Computed values

ZnY2F8 in C2/m
functional: HSE06
remark: without LO-TO splitting
highest zone-center phonon: 574 cm⁻¹

ZnMoF6 in R-3
functional: r²SCAN
remark: without LO-TO splitting
highest zone-center phonon: 641 cm⁻¹

AuRhO2 in R-3m
functional: optB88-vdW
remark: without LO-TO splitting
highest zone-center phonon: 620 cm⁻¹

rhombohedral TlCu2InCl6 in R-3, No. 148
functional: r²SCAN
remark: without LO-TO splitting
highest zone-center phonon: 278 cm⁻¹

trigonal Ta5W in P-3m1, No. 164
functional: HSE06
remark: without LO-TO splitting
highest zone-center phonon: 177 cm⁻¹

orthorhombic Ca2NiPtGa in Imm2, No. 44, under 6 GPa
functional: MACE-MPA-0 (machine-learned potential)
remark: without LO-TO splitting
highest zone-center phonon: 223 cm⁻¹

tetragonal SrMgS2 in P4/mmm, No. 123
functional: PET-OMAD-S (machine-learned potential)
remark: without LO-TO splitting
highest zone-center phonon: 305 cm⁻¹

orthorhombic Ba2Ag3Ga in Pmm2, No. 25
functional: r²SCAN
remark: without LO-TO splitting
highest zone-center phonon: 157 cm⁻¹

triclinic YVS4 in P-1, No. 2, under 3 GPa
functional: HSE06+D3
remark: without LO-TO splitting
highest zone-center phonon: 566 cm⁻¹

NbPd in Pmma
functional: PBEsol
remark: without LO-TO splitting
highest zone-center phonon: 219 cm⁻¹

TaGe in Fm-3m
functional: MACE-MPA-0 (machine-learned potential)
remark: without LO-TO splitting
highest zone-center phonon: 194 cm⁻¹

trigonal Sc3Al2GaN6 in P3m1, No. 156
functional: PBEsol
remark: without LO-TO splitting
highest zone-center phonon: 768 cm⁻¹

orthorhombic silica (SiO2) in Ibam, No. 72, under 6 GPa
functional: rVV10
remark: doubtful: it relaxed to a cell whose proportions differ from the given one's by over 8%; without LO-TO splitting
highest zone-center phonon: 1009 cm⁻¹
expt.: SiO2 (rutile (stishovite), P42/mnm) at ambient pressure: highest zone-centre phonon 967 cm⁻¹ (Raman scattering)

tetragonal SiGe9 in I-4m2, No. 119, +1.6% strain along the [110] axis, no transverse cell relaxation
functional: r²SCAN
remark: without LO-TO splitting
highest zone-center phonon: 391 cm⁻¹

orthorhombic YGa in Cmcm, No. 63
functional: r²SCAN
remark: without LO-TO splitting
highest zone-center phonon: 202 cm⁻¹

monoclinic Li3AsSe3S in Cm, No. 8
functional: HSE06
remark: without LO-TO splitting
highest zone-center phonon: 397 cm⁻¹

delafossite ScCuO2 in R-3m, No. 166
functional: PET-OMAD-S (machine-learned potential)
remark: without LO-TO splitting
highest zone-center phonon: 686 cm⁻¹

orthorhombic Al3NP2 in Imm2, No. 44, under 5 GPa
functional: r²SCAN
remark: without LO-TO splitting
highest zone-center phonon: 701 cm⁻¹

rhombohedral SrAg4P2 in R-3m, No. 166
functional: HSE06
remark: without LO-TO splitting
highest zone-center phonon: 236 cm⁻¹

orthorhombic Au2CdHfSe2Te2 in Fmm2, No. 42
functional: MACE-MPA-0 (machine-learned potential)
remark: without LO-TO splitting
highest zone-center phonon: 196 cm⁻¹

trigonal CaScLi2Ga2 in P-3m1, No. 164
functional: MACE-MPA-0 (machine-learned potential)
remark: without LO-TO splitting
highest zone-center phonon: 344 cm⁻¹

orthorhombic La2Br4ICl in Amm2, No. 38, under 1 GPa
functional: PBEsol
remark: without LO-TO splitting
highest zone-center phonon: 208 cm⁻¹

tetragonal calcium tungstate (CaWO4) in I4_1/a, No. 88
functional: r²SCAN
remark: without LO-TO splitting
highest zone-center phonon: 926 cm⁻¹
expt.: highest zone-centre phonon 911 cm⁻¹ (room-temperature Raman scattering)

rhombohedral Y2ZnGeO6 in R3, No. 146
functional: HISS+SOC
remark: without LO-TO splitting
highest zone-center phonon: 732 cm⁻¹

B3 beryllium sulfide, +2% [001] uniaxial strain
functional: r²SCAN
remark: without LO-TO splitting
highest zone-center phonon: 549 cm⁻¹

cubic Cs2LiAlCl6 in Fm-3m, No. 225
functional: PET-OMAD-S+D3(BJ) (machine-learned potential)
remark: without LO-TO splitting
highest zone-center phonon: 346 cm⁻¹

rhombohedral PbGeSi8 in R3m, No. 160
functional: PBEsol
remark: without LO-TO splitting
highest zone-center phonon: 478 cm⁻¹

tetragonal WZnAl2 in I-4m2, No. 119
functional: HISS
remark: without LO-TO splitting
highest zone-center phonon: 369 cm⁻¹

double perovskite barium calcium tungstate in Fm-3m, No. 225
functional: HSEsol
remark: without LO-TO splitting
highest zone-center phonon: 877 cm⁻¹
expt.: highest zone-centre phonon 838 cm⁻¹ (powder, Raman)

monoclinic Pb2ZnO2I2 in C2/m, No. 12
functional: r2SCAN+rVV10
remark: without LO-TO splitting
highest zone-center phonon: 543 cm⁻¹

cubic Rb2SrCdCl6 in Fm-3m, No. 225
functional: optB88-vdW
remark: without LO-TO splitting
highest zone-center phonon: 293 cm⁻¹

YGa2Ge2 in I4/mmm
functional: PET-OMAD-S (machine-learned potential)
remark: without LO-TO splitting
highest zone-center phonon: 231 cm⁻¹